First-principles data

InTe [Fm-3m], at 3 GPa by DFT-PBEsol → lattice constant a 6.051 Å, density 7.267 g/cm³, mean distance to the nearest neighbour 3.026 Å, shortest distance from In to its first shell of neighbours 3.026 Å, longest distance from In to its first shell of neighbours 3.026 Å, change in volume -5.187 % [experiment: InTe (Fm-3m) at ambient pressure: a = 6.177 Å (298 K); InTe (tetragonal, I4/mcm) at ambient pressure: density 6.29 g/cm³]
ZrNi2Si2 [No. 139] by DFT-PBEsol → lattice constant a 3.733 Å, lattice constant c 9.634 Å, density 6.551 g/cm³, mean distance to the nearest neighbour 2.374 Å [experiment: a = 3.75, c = 9.68 Å (diffraction)]
ScInGaN3 [P3m1], +0.75% biaxial strain in the (0001) plane by DFT-PBEsol → lattice constant a 3.187 Å, lattice constant c 7.599 Å, density 6.745 g/cm³, mean distance to the nearest neighbour 2.212 Å, shortest distance from Ga to its first shell of neighbours 2.176 Å, longest distance from Ga to its first shell of neighbours 2.185 Å
AlB2-type titanium diboride [No. 191] by DFT-PBEsol → lattice constant a 3.017 Å, lattice constant c 3.185 Å, density 4.595 g/cm³, mean distance to the nearest neighbour 1.948 Å [experiment: a = 3.027, c = 3.23 Å (polycrystal, X-ray diffractometry), density 4.52 g/cm³ (AlB2 type, X-ray density)]
beta-lithium nitride, +3% uniaxial strain along [1-100] by DFT-PBEsol → lattice constant a 3.593 Å, lattice constant c 6.262 Å, density 1.689 g/cm³, mean distance to the nearest neighbour 2.040 Å, shortest distance from N to its first shell of neighbours 2.040 Å, longest distance from N to its first shell of neighbours 2.435 Å [experiment: unstrained Li3N (hexagonal, P6/mmm): density 1.27 g/cm³ (298 K); unstrained Li3N (β, P63/mmc): a = 3.552, c = 6.311 Å]
tetragonal zirconium dihydride, at 16 GPa by DFT-PBEsol → lattice constant a 3.444 Å, lattice constant c 4.100 Å, density 6.369 g/cm³, mean distance to the nearest neighbour 2.004 Å, shortest distance from H to its first shell of neighbours 2.004 Å, longest distance from H to its first shell of neighbours 2.050 Å [experiment: ZrH2 (I4/mmm) at ambient pressure: a = 3.506, c = 4.455 Å (diffraction), density 5.74 g/cm³]
rock-salt AgCl [Fm-3m] by DFT-PBEsol → lattice constant a 5.449 Å, density 5.885 g/cm³, mean distance to the nearest neighbour 2.724 Å, shortest distance from Ag to its first shell of neighbours 2.724 Å, longest distance from Ag to its first shell of neighbours 2.724 Å [experiment: a = 5.55 Å (298 K), density 5.56 g/cm³ (cerargyrite, given as specific gravity)]
alpha-titanium [No. 194], -2.4% biaxial strain in the (0001) plane by DFT-PBEsol → lattice constant a 2.832 Å, lattice constant c 4.686 Å, density 4.883 g/cm³, mean distance to the nearest neighbour 2.832 Å, shortest distance from Ti to its first shell of neighbours 2.832 Å, longest distance from Ti to its first shell of neighbours 2.857 Å [experiment: unstrained Ti (α, hcp, P63/mmc): a = 2.95, c = 4.72 Å (phase stable below 880 C), density 4.51 g/cm³ (293 K)]
HfZr3N4 [No. 123] by DFT-PBEsol → lattice constant a 3.212 Å, lattice constant c 9.073 Å, density 9.018 g/cm³, mean distance to the nearest neighbour 2.256 Å
NbSiAs [P4/nmm] by DFT-r2SCAN → lattice constant a 3.503 Å, lattice constant c 7.920 Å, density 6.694 g/cm³, mean distance to the nearest neighbour 2.612 Å [experiment: a = 3.491, c = 7.899 Å (diffraction)]
cubic rhenium trioxide [No. 221], at 20 GPa by DFT-PBEsol → lattice constant a 3.665 Å, density 7.899 g/cm³, mean distance to the nearest neighbour 1.833 Å, shortest distance from Re to its first shell of neighbours 1.833 Å, longest distance from Re to its first shell of neighbours 1.833 Å, change in volume -6.424 % [experiment: ReO3 (Pm-3m) at ambient pressure: density 7.43 g/cm³; ReO3 (simple cubic, Pm-3m) at ambient pressure: a = 3.734 Å]
YRu2Si2 [No. 139] by DFT-PBEsol → lattice constant a 4.137 Å, lattice constant c 9.502 Å, density 7.092 g/cm³, mean distance to the nearest neighbour 2.514 Å [experiment: a = 4.158, c = 9.546 Å (ThCr2Si2-type body-centered tetragonal, quoted experimental structure)]
Hf2ZrC2N [P3m1] by DFT-PBEsol → lattice constant a 3.251 Å, lattice constant c 7.953 Å, density 11.09 g/cm³, mean distance to the nearest neighbour 2.279 Å
L12 ScAl3 [Pm-3m] by DFT-PBEsol → lattice constant a 4.068 Å, density 3.107 g/cm³, mean distance to the nearest neighbour 2.876 Å [experiment: a = 4.103 Å (L12 ordered cubic, 300 K), density 3.032 g/cm³ (X-ray density)]
hcp zinc [No. 194] by DFT-PBEsol → lattice constant a 2.592 Å, density 7.619 g/cm³, mean distance to the nearest neighbour 2.592 Å, shortest distance from Zn to its first shell of neighbours 2.592 Å [experiment: a = 2.66, c = 4.96 Å (hcp), density 7.14 g/cm³ (distorted hcp, 298 K)]
hexagonal rhenium diboride, at 8 GPa by DFT-PBEsol → lattice constant a 2.868 Å, lattice constant c 7.410 Å, density 13.08 g/cm³, mean distance to the nearest neighbour 1.939 Å, shortest distance from Re to its first shell of neighbours 2.210 Å, longest distance from Re to its first shell of neighbours 2.231 Å [experiment: ReB2 (P63/mmc) at ambient pressure: density 12.7 g/cm³; ReB2 (hexagonal, P63/mmc) at ambient pressure: a = 2.9, c = 7.478 Å (powder)]
ScPd2Ga [Fm-3m] by DFT-PBEsol → lattice constant a 6.296 Å, density 8.716 g/cm³, mean distance to the nearest neighbour 2.726 Å [experiment: a = 6.331 Å (polycrystal, Guinier powder XRD)]
cubic zinc sulphide, -0.75% uniaxial strain along [111] by DFT-PBEsol → lattice constant a 5.345 Å, density 4.238 g/cm³, mean distance to the nearest neighbour 2.311 Å, shortest distance from Zn to its first shell of neighbours 2.311 Å, longest distance from Zn to its first shell of neighbours 2.316 Å [experiment: unstrained ZnS (F-43m): a = 5.41 Å (quoted from Landolt-Börnstein); unstrained ZnS (α, cubic, F-43m): density 4.09 g/cm³ (293 K)]
BeZnSe2 [No. 160], +0.5% biaxial strain in the (0001) plane by DFT-PBEsol → lattice constant a 3.825 Å, lattice constant c 18.68 Å, density 4.890 g/cm³, mean distance to the nearest neighbour 2.280 Å, shortest distance from Be to its first shell of neighbours 2.209 Å, longest distance from Be to its first shell of neighbours 2.306 Å
Cd2SSe [No. 115], -1.6% biaxial strain in the (001) plane by DFT-PBEsol → lattice constant a 4.147 Å, lattice constant c 6.098 Å, density 5.317 g/cm³, mean distance to the nearest neighbour 2.553 Å, shortest distance from Cd to its first shell of neighbours 2.532 Å, longest distance from Cd to its first shell of neighbours 2.617 Å
YGa2 [No. 191], at 1 GPa by DFT-r2SCAN → lattice constant a 4.160 Å, lattice constant c 4.119 Å, density 6.144 g/cm³, mean distance to the nearest neighbour 2.656 Å, shortest distance from Ga to its first shell of neighbours 2.402 Å, longest distance from Ga to its first shell of neighbours 2.402 Å [experiment: YGa2 (P6/mmm) at ambient pressure: a = 4.217, c = 4.111 Å (diffraction)]
layered LCO [No. 166], -3% biaxial strain in the (10-10) plane by DFT-PBEsol → lattice constant a 2.828 Å, lattice constant c 13.40 Å, density 5.378 g/cm³, mean distance to the nearest neighbour 1.920 Å, shortest distance from Co to its first shell of neighbours 1.888 Å, longest distance from Co to its first shell of neighbours 1.911 Å [experiment: unstrained LiCoO2 (layered rhombohedral, R-3m): a = 2.816, c = 14.053 Å (hexagonal setting, powder XRD); unstrained LiCoO2 (α-NaFeO2 type, R-3m): density 5.1 g/cm³ (theoretical (X-ray) density)]
Al2AsSb [P-4m2], -2.4% uniaxial strain along [001] by DFT-PBEsol → lattice constant a 4.224 Å, lattice constant c 5.784 Å, density 4.033 g/cm³, mean distance to the nearest neighbour 2.529 Å, shortest distance from As to its first shell of neighbours 2.497 Å, longest distance from As to its first shell of neighbours 2.497 Å
magnesium germanium nitride (MgGeN2) [No. 160], -1.5% biaxial strain in the (0001) plane by DFT-PBEsol → lattice constant a 3.152 Å, lattice constant c 16.30 Å, density 4.441 g/cm³, mean distance to the nearest neighbour 1.865 Å, strain normal to the (0001) plane 0.594 % [experiment: unstrained MgGeN2 (Pna21): density 4.41 g/cm³ (X-ray density, X-ray powder diffraction)]
zinc-blende InP [F-43m] by DFT-PBEsol → lattice constant a 5.879 Å, density 4.765 g/cm³, mean distance to the nearest neighbour 2.546 Å, mean distance from P to its 4 nearest neighbours 2.546 Å [experiment: a = 5.869 Å (cubic), density 4.79 g/cm³ (300 K)]
ScAlN2 [No. 156] by DFT-PBEsol → lattice constant a 3.328 Å, lattice constant c 5.101 Å, density 3.392 g/cm³, mean distance to the nearest neighbour 1.940 Å, shortest distance from Al to its first shell of neighbours 1.884 Å, longest distance from Al to its first shell of neighbours 1.978 Å
Hf2NbCN2 [No. 156] by DFT-PBEsol → lattice constant a 3.184 Å, lattice constant c 7.758 Å, density 11.94 g/cm³, mean distance to the nearest neighbour 2.221 Å
cesium auride (CsAu) [No. 221] by DFT-PBEsol → lattice constant a 4.151 Å, density 7.660 g/cm³, mean distance to the nearest neighbour 3.595 Å, shortest distance from Au to its first shell of neighbours 3.595 Å, longest distance from Au to its first shell of neighbours 3.595 Å [experiment: a = 4.263 Å (X-ray diffraction), density 7.065 g/cm³ (CsCl type)]
alpha-quartz silica [No. 152], +2% biaxial strain in the (0001) plane by DFT-PBEsol → lattice constant a 5.058 Å, lattice constant c 5.439 Å, density 2.484 g/cm³, mean distance to the nearest neighbour 1.622 Å, shortest distance from Si to its first shell of neighbours 1.622 Å, longest distance from Si to its first shell of neighbours 1.624 Å [experiment: unstrained SiO2 (quartz, P3221): a = 4.91, c = 5.41 Å (powder, natural mineral in iron ore, XRD Rietveld refinement); unstrained SiO2 (β-quartz (low-temperature, trigonal), P3121): density 2.65 g/cm³ (298 K)]
zircon-type lutetium phosphate, at 6 GPa by DFT-PBEsol → lattice constant a 6.699 Å, lattice constant c 5.910 Å, density 6.759 g/cm³, mean distance to the nearest neighbour 1.651 Å, shortest distance from O to its first shell of neighbours 1.540 Å, longest distance from O to its first shell of neighbours 1.540 Å [experiment: LuPO4 (I41/amd) at ambient pressure: a = 6.792, c = 5.954 Å (diffraction), density 6.53 g/cm³]
CuAu-ordered GaAlN2 by DFT-PBEsol → lattice constant a 3.142 Å, lattice constant c 4.424 Å, density 4.741 g/cm³, mean distance to the nearest neighbour 1.908 Å
CaZn2P2 [P-3m1], -2% uniaxial strain along [0001] by DFT-PBEsol → lattice constant a 4.002 Å, lattice constant c 6.598 Å, density 4.225 g/cm³, mean distance to the nearest neighbour 2.505 Å, shortest distance from P to its first shell of neighbours 2.413 Å, longest distance from P to its first shell of neighbours 2.477 Å [experiment: unstrained CaZn2P2 (CaAl2Si2 type, P-3m1): a = 4.038, c = 6.836 Å (X-ray diffraction)]